At the HSE06 hybrid DFT level, MnBeGeSiAs4 in I-4 shows a maximum site-projected spin moment of 4.423 μB. According to HSE06 hybrid DFT, Ba<sub>2</sub>HfMnO<sub>6</sub> in No. 225 (remark: not the ground state) has a maximum site-projected spin moment of 2.761 μB. According to HSE06 hybrid DFT, CuMoF6 in R-3 (remark: doubtful) has a maximum site-projected spin moment of 1.669 μB. According to HISS, wurtzite manganese(II) oxide in No. 186 (remark: not the ground state) has a maximum site-projected spin moment of 4.340 μB. In the lab, MnO (rhombohedrally distorted rocksalt, antiferromagnetic, Fm-3m) shows an ordered moment of 4.55 μB (for Mn, 7.7 K, neutron powder diffraction).